DFT results

formula, symmetry, case, theory, remark, result, measured
Ta2ScLuO8, "P2, monoclinic", -, GGA-PBEsol, -, average volume per atom 12 Å^3/atom, -
NbV6Mo2, -, "(001) film, about 9 Å thick (on the ordered crystal's own axes), with Cr for the outermost V", HSE, -, electron work function 3.9 eV, -
SnAg4Sr2Ge3, "C222, orthorhombic", "Pd_Ag defect (site 1 of 3), 1 of 12 replaced", HSE, -, density of states N(E) averaged over approximately EF ± 0.4 eV 0.366 states/eV per atom, -
Ba4Si2Te7S, Pm, -, PET-OMat-S (machine-learned potential), -, average volume per atom 39 Å^3/atom, -
Ca3Ni7SiGe, R3m, -, optB86b-vdW, doubtful: it includes the strain energy of another functional's geometry, formation energy per atom -0.4 eV atom⁻¹, -
Y3ScGeBiTe2, "Pm, monoclinic", -, GGA-PBEsol, -, density of states N(E) averaged over approximately EF ± 0.4 eV 0.317 states/eV per atom; polycrystalline shear modulus in the Voigt-Reuss-Hill approximation 38.68 GPa; VRH-averaged elastic modulus E 96.89 GPa; highest zone-center phonon frequency of the computed cell 219.4 cm-1; formation energy referenced to the P2/m phases of Sc4GeBiTe2 and Y4GeBiTe2 15.78 meV per atom; ν (Hill average) 0.252, -
Cs2SeS2, "Cmc21, orthorhombic", "Va_Se^{0} defect, supercell of 40 atoms", r²SCAN, -, average nearest-neighbor outward relaxation at the defect site -0.607 Å; largest displacement of a host atom 0.706 Å, -
GaSb, -, "Ag_Ga defect, doped with 3.7% silver", DD-RSH-CAM, doubtful, total spin magnetic moment of the cell 2 μB, -
CuSr, "Pnma, orthorhombic", -, BEEF-vdW, -, density of states N(E) averaged over approximately EF ± 0.4 eV 0.566 states/eV per atom, -
MgO, "P63mc, hexagonal", "(11-20) face, 4.9-Å-thick slab", GGA-PBEsol, -, ionization potential 5.4 eV, MgO (Fm-3m): ionisation energy = 9.1 eV (UPS)
Sn4S3SeTe4, "P3m1, trigonal", -, r²SCAN+rVV10, -, density of states N(E) averaged over approximately EF ± 0.4 eV 0.256 states/eV per atom, -
Ca3Pt4Ga2, C2/m, "(110) surface, 7.8 Å film", mTASK, doubtful, density of states N(E) averaged over approximately EF ± 0.2 eV 0.351 states/eV per atom, -
AlIn3As4, "P-4m2, tetragonal", "In_As^{0} defect (next to 2 Al and 2 In), supercell of 32 atoms", GGA-PBEsol, -, total spin magnetic moment of the cell 0.092 μB; maximum local spin moment 0.013 μB, -
ZrLa2CaO6, "R-3, rhombohedral", -, HSE, -, average volume per atom 15 Å^3/atom, -
Mo3NbS3Se5, "Cm, monoclinic", -, GFN1-xTB (tight binding), doubtful: it relaxed to a cell whose proportions differ from the given one's by over 8%, density of states N(E) averaged over approximately EF ± 0.4 eV 0.408 states/eV per atom, -
Ag3Pt3Te8, "R-3m, rhombohedral", "I_Te defect (next to 1 Ag and 3 Pt), 1 of 16 replaced", r²SCAN-L, -, density of states N(E) averaged over approximately EF ± 0.4 eV 0.571 states/eV per atom, -
GaRh2Mn, "Fm-3m, cubic", "(110) face, 10.6-Å-thick slab", N12, doubtful: it includes the strain energy of another functional's geometry, surface energy per unit area 2.1 J/m2, -
Mn6Ge2P, "P-62m, hexagonal", "(10-10) face, 5.5-Å-thick slab", r²SCAN+rVV10, -, electron work function 4.4 eV, -
Sn3O4, "P21/c, monoclinic", "Pd_Sn defect (6-fold site), 1 of 12 replaced", HSE, -, calculated widest gap in the density of states around EF 1.487 eV; calculated energy gap between occupied and unoccupied states 1.487 eV, "Sn3O4 (P21/c): band gap = 2.46 eV (powder, nanostructure, UV-vis diffuse reflectance)"
Al12CoMn, "Amm2, orthorhombic", -, optB86b-vdW, -, density of states N(E) averaged over approximately EF ± 0.4 eV 0.346 states/eV per atom, -
Pd2CoFeAs2, "P-4m2, tetragonal", -, GGA-PBEsol, -, transverse sound velocity vt of the polycrystalline aggregate 2.126 km/s; Debye temperature from elastic constants 300.6 K, -
NbTaIn2O8, "P2, monoclinic", -, r²SCAN, -, hole effective mass (harmonic mean over directions) 2.003 mₑ; polycrystalline shear modulus in the Voigt-Reuss-Hill approximation 72.47 GPa; VRH-averaged elastic modulus E 192.5 GPa; formation energy referenced to the P2/c phases of InTaO4 and InNbO4 -0.038 meV per atom; ν (Hill average) 0.328; longitudinal wave velocity of the polycrystalline aggregate 6.270 km/s, -
GeSiN2O, Pc, "S substituting for N (site 1 of 4), 1 in 16", DSH, -, calculated widest gap in the density of states around EF 2.451 eV; calculated energy gap between occupied and unoccupied states 2.070 eV; total spin magnetic moment of the cell 1 μB; maximum local spin moment 0.183 μB, -
Ca3PdGa3Ge2, P-62m, "(10-10) surface, 17.9 Å film", WC, -, density of states N(E) averaged over approximately EF ± 0.2 eV 0.473 states/eV per atom, -
CaSrSe4, "P4/nbm, tetragonal", -, SevenNet-l3i5 (machine-learned potential), -, B0 39 GPa, -
Mg3Y4Bi, R-3m, "(11-20) surface, 10.6 Å film", HSE, -, density of states N(E) averaged over approximately EF ± 0.2 eV 0.680 states/eV per atom, -
WTaS2Se2, "Pm, monoclinic", "Br_Se defect (site 1 of 4), 1 of 8 replaced", DFT-LDA, doubtful: it includes the strain energy of another functional's geometry, substitution energy E_sub -0.1 eV, -
BaLa2Te4, Cmcm, -, GGA-PBEsol, -, calculated widest gap in the density of states around EF 0.661 eV; calculated energy gap between occupied and unoccupied states 0.661 eV, -
Ga3AuBa2Ge4, "P-4m2, tetragonal", "Va_Ga^{0} defect (4-fold site), supercell of 30 atoms", r²SCAN, -, average nearest-neighbor outward relaxation at the defect site 0.121 Å; largest displacement of a host atom 0.174 Å, -
ZnO, -, "Cr_Zn defect, 1 of 24 replaced", GGA-PBEsol, "doubtful: the moment doesn't fit the electron count, so bands are partly filled on this k-mesh", total spin magnetic moment of the cell 3.429 μB; maximum local spin moment 2.545 μB, -
Y3FeAg, -, "(010) film, about 8 Å thick (on the ordered crystal's own axes), with Au for the outermost Ag", r²SCAN, -, density of states N(E) averaged over approximately EF ± 0.2 eV 0.883 states/eV per atom; spin polarisation in the vicinity of the Fermi level -10.12 %; maximum local spin moment 2.457 μB, -
Sn2Pd4La, "P42/mnm, tetragonal", "(001) face, 10.6-Å-thick slab", r²SCAN+SOC, doubtful: it includes the strain energy of another functional's geometry, surface energy per unit area 1.3 J/m2, -